1. PdCrO2 (R-3m, #166): PBE0 elastic constant C33 574 GPa, elastic constant C44 53.0 GPa, elastic constant C66 83.0 GPa
2. EuF2 (Fm-3m): DFT (PBEsol) elastic constant C33 121 GPa, elastic constant C44 30.0 GPa, elastic constant C66 30.0 GPa [experiment: C44 29.9 GPa (fluorite, single crystal, 300 K, ultrasonic)]
3. zinc-blende ZnS (F-43m, #216): HSEsol elastic constant C33 111 GPa, elastic constant C44 49.7 GPa, elastic constant C66 49.7 GPa [experiment: C44 43.6 GPa (sphalerite, single crystal, 298 K)]
4. rock-salt LaTe (Fm-3m): PBE+D3 elastic constant C33 162 GPa, elastic constant C44 7.3 GPa, elastic constant C66 7.3 GPa
5. D024 TiNi3: r2SCAN meta-GGA elastic constant C33 401 GPa, elastic constant C44 92.5 GPa, elastic constant C66 111 GPa
6. rutile TiO2 (P42/mnm): RPBE elastic constant C33 452 GPa, elastic constant C44 111 GPa, elastic constant C66 197 GPa [experiment: C33 484 GPa (single crystal, 300 K), C44 123.8 GPa (rutile, single crystal), C66 189.4 GPa (rutile, single crystal)]
7. chalcopyrite ZnSnP2 (I-42d): B3LYP elastic constant C33 104 GPa, elastic constant C44 53.8 GPa, elastic constant C66 52.9 GPa
8. post-perovskite calcium iridate: r2SCAN meta-GGA elastic constant C33 363 GPa, elastic constant C44 67.7 GPa, elastic constant C66 80.2 GPa
9. alpha-tungsten monoboride: vdW-DF-cx elastic constant C33 603 GPa, elastic constant C44 230 GPa, elastic constant C66 263 GPa
10. β-lithium gallate: BEEF-vdW elastic constant C33 160 GPa, elastic constant C44 50.1 GPa, elastic constant C66 52.4 GPa
11. zircon-type holmium phosphate: rVV10 elastic constant C33 358 GPa, elastic constant C44 74.3 GPa, elastic constant C66 18.3 GPa
12. lanthanum calcium oxyborate (Cm, #8): vdW-DF-cx elastic constant C33 154 GPa, elastic constant C44 29.5 GPa, elastic constant C66 45.2 GPa
13. B1 lithium chloride: rev-vdW-DF2 elastic constant C33 61.2 GPa, elastic constant C44 26.2 GPa, elastic constant C66 26.2 GPa [experiment: C44 24.6 GPa (rock-salt, single crystal, 298 K)]
14. corundum (alumina): PBE0 elastic constant C33 503 GPa, elastic constant C44 149 GPa, elastic constant C66 167 GPa [experiment: C33 499.11 GPa (trigonal, single crystal, 300 K), C44 146 GPa (sapphire, 293 K), C66 168 GPa (sapphire, single crystal)]
15. gadolinium hexaboride (Pm-3m, #221): PBE+D3 elastic constant C33 484 GPa, elastic constant C44 53.7 GPa, elastic constant C66 53.7 GPa [experiment: C44 42 GPa (single crystal, 200 K, ultrasonic)]
16. BaSO4 (Pnma): optB88-vdW elastic constant C33 112 GPa, elastic constant C44 7.0 GPa, elastic constant C66 26.2 GPa